Computed values

We ran DFT (LDA) on brookite (titanium(IV) oxide) (+1.2% biaxial strain in the (001) plane) and found that its volume is 10.5 Å^3/atom. Experimentally, unstrained TiO2 (Pbca) has a volume of 10.72 Å³/atom (diffraction).